Within DFT-PBE, SnNi2Au (space group P-6m2) (at the lattice parameters of AuCu2Sn) is found to have a density of electronic states g(E) within roughly 0.2 eV on either side of the Fermi level of 0.622 states/eV per atom and a Fermi velocity averaged over the Fermi surface of 3.996 10⁵ m/s.
ordered SnS0.75Se0.25 (space group Imm2) (-2% axial strain in the [100] direction) was studied in mBJ (remark: doubtful: the k-points may have missed a band edge, or a crossing of bands), where its calculated VBM–CBM gap equals 0.5 eV. Measurements on SnS0.75Se0.25 (alloy, orthorhombic, Pnma) find a smallest direct gap of 1.2 eV (film, UV-Vis transmission).
Within DFT-r2SCAN, ScFe5 (space group P6/mmm) (at 6 GPa) (remark: doubtful) is found to have a volume of 13 Å³ per atom.
TiWO4 (space group Cmmm) ((010) in-plane biaxial strain of +1%) was studied in DFT (LDA), where its calculated VBM–CBM gap equals 0.0 eV.
FeMnVTi (space group P4mm) was studied in DFT-r2SCAN (remark: doubtful), where its density of electronic states g(E) within roughly 0.2 eV on either side of the Fermi level equals 0.213 states/eV per atom.
Within DFT (LDA), PtTiZr2Si4 (space group Pm) (remark: doubtful: it includes the strain energy of another functional's geometry) is found to have a formation energy per atom of -0.7 eV atom⁻¹.
A sheet of Sn2Ge2P2IBr was studied in DFT-PBE (remark: doubtful), where its CBM depth below vacuum equals 4.3 eV.
TiPBr (space group P3m1) ((0001) in-plane biaxial strain of -1.5%) was studied in DFT-HSE06, where its calculated minimum direct band gap equals 1.956 eV.
SnPb3SSe2Te (space group Pmm2) was studied in DFT-PBEsol, where its calculated VBM–CBM gap equals 0.0 eV.
In2O3 (space group Pnma) was studied in DFT-r2SCAN (remark: doubtful: it includes the strain energy of another functional's geometry), where its relative energy vs. the Ia-3 polymorph equals 230.1 meV per atom.
Within revTPSS, Sn2CSiO8 (space group Cmmm) (remark: doubtful: it includes the strain energy of another functional's geometry) is found to have a formation energy per atom of -1.4 eV atom⁻¹.
TlMo6Te8 (space group R-3) was studied in SCAN (remark: doubtful: it includes the strain energy of another functional's geometry), where its formation energy per atom equals -0.2 eV atom⁻¹.
NiAgPt2Si4 (space group Pm) was studied in MACE-MPA-0 (machine-learned potential), where its compression modulus equals 137 GPa.
Within DFT-PBEsol, In2EuAs2 (space group P63/mmc) (+2% axial strain in the [1-100] direction) is found to have a unit-cell edge length a of 4.269 angstrom, a cell parameter along the c axis of 17.39 angstrom, a ρ of 6.513 g/cm³, an average nearest-neighbour interatomic distance of 2.772 angstrom, a shortest As–neighbor distance in the first coordination shell of 2.708 angstrom and a maximum first-shell As–neighbour separation r_max of 3.046 angstrom. In experiments on unstrained In2EuAs2 (hexagonal, P63/mmc), a = 4.207, c = 17.849 Å (single crystal, 150 K, single-crystal X-ray diffraction) and the density is 6.438 g/cm³ (single crystal, 90 K, calculated from X-ray cell).
Zr2CaSr2O7 (space group I4mm) was studied in MACE-MPA-0+D3(BJ) (machine-learned potential), where its lowest ω_opt(Γ) (< 0 if imaginary) equals -129.8 cm-1.
2H-GaS ((0001) in-plane biaxial strain of +3%) was studied in PET-OMAD-S+D3(BJ) (machine-learned potential), where its volume equals 21 Å³ per atom. Measurements on unstrained GaS (P63/mmc) find a volume of 21.57 Å³/atom (diffraction).
InNbLaC (space group P63mc) was studied in SevenNet-0 (machine-learned potential), where its formation energy per atom equals -0.3 eV atom⁻¹.
ordered Ge0.25Sn0.75O2 (space group P-4m2) was studied in PW91, where its effective mass of electrons equals 0.22 mₑ.
hexagonal NiTe (-2% axial strain in the [0001] direction) was studied in DFT-r2SCAN, where its density of electronic states g(E) within roughly 0.2 eV on either side of the Fermi level equals 0.582 states/eV per atom.
columbite TiO2 was studied in SevenNet-l3i5+D3(BJ) (machine-learned potential), where its lowest ω_opt(Γ) (< 0 if imaginary) equals 129.3 cm-1.
Na2La2Ti3O10 (space group I4/mmm) (+4.5% biaxial strain in the (001) plane) was studied in PET-OMAD-S (machine-learned potential), where its strain energy Es equals 34.40 meV per atom and its average of the two in-plane principal stresses (tension taken as positive) equals 9.192 GPa.
Within PW91, InP is found to have a volume of 26 Å³ per atom. In the lab, InP (F-43m) shows a volume of 25.41 Å³/atom (diffraction).
Within PBE0, cubic HfO2 (space group Fm-3m) is found to have a calculated VBM–CBM gap of 6.2 eV. In experiments on HfO2 (phase not stated), the band gap is 5.68 eV (approximate value).
Within mBJ, delafossite CuYO2 (space group R-3m) (pressure: 1.5 GPa) is found to have an effective mass of electrons of 0.71 mₑ.